First-principles data

Crystal & Space group & System & Functional & Remark & Result & observed \\
\hline
Ti4InSiN2 & P-6m2 & - & HSE12s+SOC & - & average DOS within approximately ±0.2 eV of the Fermi level 0.398 states/eV per atom & - \\
Hf3Ru2Ni intermetallic & P4/mmm & - & HSE06 & - & average DOS within approximately ±0.2 eV of the Fermi level 0.510 states/eV per atom & - \\
TaB4 & P63/mmc & - & PET-OMAD-S (machine-learned potential) & - & Voigt–Reuss–Hill shear modulus 152.9 GPa; polycrystalline Young's modulus (Hill) 378.0 GPa; C11 399.1 GPa; C12 136.7 GPa; C13 91.82 GPa; C33 769.0 GPa & - \\
RaGa2H6 (radium gallium hydride) & R3m & - & PET-MAD-S 1.6+D3(BJ) (machine-learned potential) & - & formation enthalpy -0.12 eV/atom & - \\
Mg3Hf2Ru & P4/mmm & - & GGA-PBEsol & - & bulk modulus B0 71 GPa & - \\
VMoF6 (vanadium molybdenum fluoride) & R-3 & - & MACE-MPA-0 (machine-learned potential) & - & C44 49.80 GPa; Poisson's ratio (Voigt–Reuss–Hill average) 0.227; longitudinal sound speed in the polycrystalline material 4.688 km s⁻¹; shear sound speed (polycrystalline) 2.786 km s⁻¹; Debye characteristic temperature from elastic data 378.1 K & - \\
VPd2 intermetallic & Cmcm & - & LDA & - & computed band gap Eg 0.00 eV & - \\
fluorite-type GeO2 & - & - & GGA-PBEsol & - & volume per atom 9.1 Å3/atom & GeO2 (P42/mnm): volume 9.22 Å³/atom (diffraction) \\
Cu2CaGeS2Te2 & Fmm2 & - & r²SCAN & - & electron effective mass m* 0.52 m_e & - \\
MoSe2 (molybdenum selenide) & P4_2/mnm & - & r²SCAN & - & crystallographic density Dx 6.552 g/cm^3; mean NN distance 2.502 angstrom; cell parameter a 6.159 angstrom; c-axis lattice parameter 3.392 angstrom; ⟨d⟩ from the Se site to its 3 NNs 2.509 angstrom & MoSe2 (2H, P63/mmc): density 6.9 g/cm³ \\
Mg3Co2Cu intermetallic & Cmmm & - & HSE06 & - & volume per atom 13.9 Å3/atom & - \\
In2S (indium sulfide) & Cmcm & ε_biax = -3% in the (001) plane & HSE06 & - & volume per atom 23.6 Å3/atom & - \\
CaMg3As2N6 & P1 & - & GGA-PBEsol & - & harmonic mean of the directional hole effective masses 1.474 m_e; Voigt–Reuss–Hill shear modulus 63.09 GPa; polycrystalline Young's modulus (Hill) 162.4 GPa; highest Gamma-point phonon wavenumber of the calculated cell 843.3 1/cm; enthalpy of mixing ΔH_mix from the Cmc21 end members Mg2AsN3 and Ca2AsN3 13.67 meV/atom; Poisson's ratio (Voigt–Reuss–Hill average) 0.287 & - \\
ReMoSSe3 & P3m1 & - & HSE06+D3(BJ) & - & bulk modulus B0 66 GPa & - \\
YCu2Al3 intermetallic & P6/mmm & - & HSE06 & - & C33 207.3 GPa; C44 85.42 GPa; Poisson's ratio (Voigt–Reuss–Hill average) 0.199; longitudinal sound speed in the polycrystalline material 6.401 km s⁻¹; shear sound speed (polycrystalline) 3.925 km s⁻¹; Debye characteristic temperature from elastic data 505.1 K & - \\
Ba2SrPbTeS3 & Pm & - & vdW-DF-cx & doubtful & electron effective mass m* 0.59 m_e & - \\
Ta4CP2N & P-3m1 & same cell size and shape as V4CP2N & GGA-PBEsol & - & phonon-induced electrical resistivity parallel to the basal plane at 300 K 27.87 μΩ-cm; phonon-limited electrical resistivity ρc at 300 K 16.82 μΩ-cm; electron-phonon coupling constant λ 0.887; electronic mean free path ℓ at 300 K 4.724 nm & - \\
Nb3VMo4 & P4/mmm & - & GGA-PBEsol & - & C33 412.0 GPa; C44 56.37 GPa; Poisson's ratio (Voigt–Reuss–Hill average) 0.345; longitudinal sound speed in the polycrystalline material 6.021 km s⁻¹; shear sound speed (polycrystalline) 2.927 km s⁻¹; Debye characteristic temperature from elastic data 390.6 K & - \\
ordered Ga0.5Al1.5NP & Pm & - & MS2 & - & computed minimum direct band gap 1.166 eV & - \\
ordered AlP0.2As0.6Sb0.2 & Imm2 & - & r²SCAN & doubtful & harmonic mean of the directional hole effective masses 0.298 m_e & - \\
monoclinic HfO2 & P2_1/c & - & BLYP & - & computed minimum direct band gap 4.265 eV & smallest direct gap 5.61 eV (monoclinic, powder, 300 K, diffuse reflectance) \\
Ag2AsPN4 & I-4 & - & HSE06 & - & shear sound speed (polycrystalline) 3.301 km s⁻¹; Debye characteristic temperature from elastic data 482.4 K & - \\
ordered Sn0.75Ge0.25S0.5Se1.5 & P3m1 & ε_biax = -0.8% in the (0001) plane & LDA & - & strain-induced change in total energy 1.239 meV/atom; direction-averaged in-plane stress σip (positive for tension) -1.088 GPa & - \\
ordered CsCd0.5Mg0.5IBr2 & I4/mmm & - & PBEsol+D3 & doubtful: it includes the strain energy of another functional's geometry & formation enthalpy -1.76 eV/atom & - \\
chalcopyrite CuGaSe2 & - & [100] axis strained uniaxially by -1.6% & CHGNet 0.3.0+D3(BJ) (machine-learned potential) & - & lowest zone-center optical phonon frequency (negative if imaginary) 23.21 1/cm & - \\
CdHgZn5S7 (cadmium mercury zinc sulfide) & R3m & - & GGA-PBEsol & - & lowest zone-center optical phonon frequency (negative if imaginary) 23.05 1/cm & - \\
ZrTa5Pt2 & P-4m2 & - & PBEsol+SOC & - & average DOS within approximately ±0.2 eV of the Fermi level 0.726 states/eV per atom & - \\
MnCuN (manganese copper nitride) & P4/nmm & at p = 12 GPa & HSE06 & doubtful: it relaxed to a cell whose proportions differ from the given one's by over 8% & lowest zone-center optical phonon frequency (negative if imaginary) 111.8 1/cm & - \\
delafossite AgInO2 & R-3m & -1.6% biaxial strain in the (11-20) plane & PET-OMAD-S (machine-learned potential) & - & strain-induced change in total energy 5.957 meV/atom; direction-averaged in-plane stress σip (positive for tension) -4.094 GPa & - \\
RbMg4Sb3 (rubidium magnesium antimonide) & P4/mmm & at p = 8 GPa & HSE06 & without LO-TO splitting & top zone-centre optical mode 317 1/cm & - \\
Mn4Pd3Ni intermetallic & P4/mmm & - & HISS & - & computed band gap Eg 0.00 eV & - \\
AlBN2 & Cm & ε_biax = +0.5% in the (100) plane & LDA & - & strain-induced change in total energy 0.748 meV/atom; direction-averaged in-plane stress σip (positive for tension) 2.754 GPa & - \\